Computed values

Compound	Space group	Case	Theory	Remark	Result	observed
C54-TiSi2	-	uniaxial strain ε = -1.2% along [100]	LDA	-	maximum distance from Si to its first-shell neighbors 2.737 Å; average lateral strain 0.177 %	-
Nb2CrP	C2	-	PBE	-	enthalpy of formation -0.44 eV per atom	-
2H-SiC	-	+2.4% equibiaxial strain in (10-10)	AM05	-	cell volume per atom 10.9 Å³/atom	unstrained SiC (P63mc): volume = 10.34 Å³/atom (diffraction)
AlB5P6	Amm2	-	LDA	-	cell volume per atom 16.5 Å³/atom	-
MnCoNi6	P4/mmm	uniaxial strain ε = -3% along [110]	PBEsol	-	net spin moment 1.07 Bohr magnetons per atom	-
Ba2TiMnO6	P4/mmm	-	BLYP	not the ground state	density of states at the Fermi energy 0.097 states/eV per atom; spin polarization P close to the Fermi level 99.98 %; maximum local spin moment 2.587 Bohr magnetons	-
Zr3Al3C5	P63/mmc	-	r2SCAN	-	cell volume per atom 12.2 Å³/atom	-
Ba4Hf3ZrS12	P-1	-3% strain along the [001] axis, no transverse cell relaxation	PBEsol	-	me* 0.27 m0	-
CuBiSe2	R3m	-	PBE+D3(BJ)	-	electronic DOS in a window of about ±0.2 eV centered on the Fermi energy 0.326 states/eV per atom; mean Fermi speed 3.192 10⁵ m/s	-
Pb3Zr2TiO9	Cm	+2.25% uniaxial strain along [001], other dimensions held	GLLB-SC	-	calculated minimum direct band gap 4.776 eV	-
ScAlN2	P4/mmm	-1% biaxial strain in the (110) plane	PBE	-	lowest q = 0 optical phonon frequency ν_opt (minus sign if imaginary) 112.7 cm^-1	-
Ge3Sn2C3	P3m1	-	LDA	-	electronic DOS in a window of about ±0.2 eV centered on the Fermi energy 0.316 states/eV per atom	-
Au3Fe	C2/m	-	PBE	-	net spin moment 0.76 Bohr magnetons per atom	Au3Fe (alloy, Fm-3m): saturation moment per atom = 0.725 μB
kesterite-type Cu2ZnSnSe4	-	-	SevenNet-0 (machine-learned potential)	-	cell volume per atom 23.9 Å³/atom	Cu2ZnSnSe4 (I-42m): volume = 22.93 Å³/atom (diffraction)
MgZn2Te3	P-4m2	[100]–[001] shear strain: +2.25%	PET-MAD-S 1.6 (machine-learned potential)	-	strain energy 1.254 meV atom⁻¹; shear stress τ 0.580 GPa	-
L10 NiFe	P4/mmm	+3% biaxial strain in (110), no Poisson relaxation	PBEsol	doubtful	strain energy 25.30 meV atom⁻¹	-
CrTiNbN3	P3m1	-1% equibiaxial strain in (0001)	PET-OMat-S (machine-learned potential)	-	cell volume per atom 9.7 Å³/atom	-
Si2GeO6	C222	+2% equibiaxial strain in (001)	rigid-ion Morse (force field)	-	strain energy 4.763 meV atom⁻¹; average in-plane stress (tensile positive) 2.546 GPa	-
Ta3VC4	Pm-3m	-	PBEsol	without LO-TO splitting	ω_max(Γ) 665 cm^-1	-
PdCu7In4	P-3m1	uniaxial strain ε = +0.5% along [11-20]	WC	-	electronic DOS in a window of about ±0.4 eV centered on the Fermi energy 0.229 states/eV per atom	-
ZrAl3-type Pd3Tl	-	+1.5% equibiaxial strain in (110)	LDA	doubtful	electronic DOS in a window of about ±0.2 eV centered on the Fermi energy 0.341 states/eV per atom	-
GaAlNP	Cm	-3% biaxial strain in the (010) plane	LDA	-	me* 0.20 m0	-
Cs2Ba2Cl3Br3	Pmm2	-	MS2	-	calculated electronic band gap 4.84 eV	-
cubic double perovskite Ba2BiTaO6	-	+1.6% equibiaxial strain in (001)	PBE	-	calculated minimum direct band gap 2.707 eV	Ba2BiTaO6 (R-3): band gap = 3.2 eV (film, 40 nm, optical absorption)